{"compound": "triclinic Ba₂PuO₅(OH)", "space_group": "No. 1", "method": "r²SCAN", "average volume per atom [A^3/atom]": 16.1}
{"compound": "Ca3Cu2Si4O14", "space_group": "C2/c", "method": "r²SCAN", "average volume per atom [A^3/atom]": 11.7}
{"compound": "tetragonal Ni₂AgZn₉", "space_group": "No. 123", "method": "r²SCAN", "average volume per atom [A^3/atom]": 13.3}
{"compound": "rhombohedral CaSn₃Cl₈", "space_group": "No. 166", "method": "r²SCAN+rVV10", "average volume per atom [A^3/atom]": 28.6}
{"compound": "tetragonal Bi₂PoO₄Se", "space_group": "No. 123", "method": "r²SCAN", "average volume per atom [A^3/atom]": 16.7}
{"compound": "PuCuAsF", "space_group": "P4/nmm", "method": "r²SCAN", "average volume per atom [A^3/atom]": 16.5}
{"compound": "monoclinic K₃CuNi₂F₉", "space_group": "No. 12", "method": "r²SCAN+U", "average volume per atom [A^3/atom]": 13.0}
{"compound": "rhombohedral Rb₃Ce₃PaTe₈", "space_group": "No. 166", "method": "r²SCAN+rVV10", "average volume per atom [A^3/atom]": 41.8}
{"compound": "BaMgIn6", "space_group": "P4/mmm", "method": "r²SCAN", "average volume per atom [A^3/atom]": 29.0}
{"compound": "hexagonal GdZnIn", "space_group": "No. 194", "method": "r²SCAN", "average volume per atom [A^3/atom]": 22.9}
{"compound": "monoclinic C₂₂H₄₂Cl₄N₄Pd", "space_group": "No. 12", "method": "r²SCAN+rVV10", "average volume per atom [A^3/atom]": 9.2}
{"compound": "monoclinic Li₅OsO₆", "space_group": "No. 12", "method": "r²SCAN", "average volume per atom [A^3/atom]": 8.5}
{"compound": "KNaSe3", "space_group": "Cmc21", "method": "r²SCAN+rVV10", "average volume per atom [A^3/atom]": 27.1}
{"compound": "tetragonal ScTiRh₂", "space_group": "No. 123", "method": "r²SCAN", "average volume per atom [A^3/atom]": 15.7}
{"compound": "rhombohedral InSn₂Bi", "space_group": "No. 160", "method": "r²SCAN+rVV10", "average volume per atom [A^3/atom]": 30.4}
{"compound": "orthorhombic GaMo₄Se₈", "space_group": "No. 44", "method": "r²SCAN", "average volume per atom [A^3/atom]": 20.7, "experiment": "volume 20.20 Å³/atom (45 K, diffraction)"}